Computed values

| crystal | symmetry | case | experiment | functional | remark | result |
|---|---|---|---|---|---|---|
| Au5Ca | F-43m | - | - | PBEsol | - | electrical resistivity at 300 K 24.8 μΩ·cm |
| ordered Cd0.5Hg0.5S | P3m1 | - | - | SevenNet-0 (machine-learned potential) | - | formation enthalpy -0.38 eV per atom |
| Cs3TaS2Se2 | Fmm2 | - | - | PBEsol | - | shear modulus (VRH average) 5.93 GPa; E_Hill 15.80 GPa; VRH Poisson's ratio 0.331; polycrystalline longitudinal sound velocity 2.304 km/s; transverse acoustic velocity v_T in polycrystalline form 1.157 km/s |
| Ba2YS3 | P-3m1 | - | - | r2SCAN | - | DOS within ~0.2 eV of E_F 0.294 states/eV per atom; intraband plasma frequency ω_p (isotropic average) 3.046 eV; Drude ħω_p (ab-plane component) 3.530 eV; bare c-axis plasma frequency ω_p,c 1.705 eV; ⟨ρλ⟩ (orientational average) 32.42 10⁻¹⁶ Ω m²; resistivity–mean free path product in the basal plane 24.40 10⁻¹⁶ Ω m² |
| HfGeO4 | I41/a | -1.2% biaxial strain in the (001) plane | - | r2SCAN | - | out-of-plane strain ε_⊥ for the (001) orientation 1.047 % |
| ordered Ta0.5Nb0.5C | R3m | - | - | PBEsol | - | resistivity–mean free path product in the basal plane 72.99 10⁻¹⁶ Ω m²; ρ × λ parallel to the c axis 158.2 10⁻¹⁶ Ω m²; VRH Poisson's ratio 0.225; polycrystalline longitudinal sound velocity 7.423 km/s; transverse acoustic velocity v_T in polycrystalline form 4.420 km/s; θ_D^el 651.4 K |
| CdAl2Se3Te | P1 | - | - | PBEsol | - | θ_D^el 222.6 K |
| Sn2ZrS2Se4 | C2/m | at 0.5 GPa | - | r2SCAN+rVV10+SOC | - | atomic volume 24.8 A^3/atom |
| CGe2Si5 | I-42m | - | - | HSE06 | without LO-TO splitting | maximum zone-center phonon frequency (no LO-TO splitting) 693 cm⁻¹ |
| AuNb7 | P4/mmm | - | - | optPBE-vdW | - | atomic volume 18.1 A^3/atom |
| KSnSe3 | P-1 | - | - | PBEsol | - | compression modulus 17 GPa |
| SnGdN | P4/nmm | - | - | HSE06 | - | net spin moment 2.19 μB per atom |
| Sn2Mn2Y | I4/mmm | - | - | HSE06 | not the ground state; without LO-TO splitting | maximum zone-center phonon frequency (no LO-TO splitting) 208 cm⁻¹ |
| SnSi2 | I-4m2 | +1% biaxial strain in the (001) plane | - | PBEsol on HSE06 bands + spin-orbit coupling | doubtful | electron mobility (directional average, 300 K) 603.7 cm2/V·s; mean electron mobility in the plane of strain at 300 K 864.6 cm2/V·s; out-of-plane component of the electron mobility μ_n under in-plane strain (300 K) 81.74 cm2/V·s; hole mobility perpendicular to the strained plane at 300 K 1727 cm2/V·s |
| hexagonal ZnTe | P63mc | -2.4% biaxial strain in the (10-10) plane | unstrained ZnTe (zinc blende, F-43m): highest zone-centre phonon = 177 cm⁻¹ (single crystal, 300 K, off-resonance Raman) | r2SCAN | without LO-TO splitting | maximum zone-center phonon frequency (no LO-TO splitting) 191 cm⁻¹ |
| ordered HfGa0.5Al1.5 | R-3m | - | - | HSE06 | - | DOS within ~0.2 eV of E_F 0.241 states/eV per atom |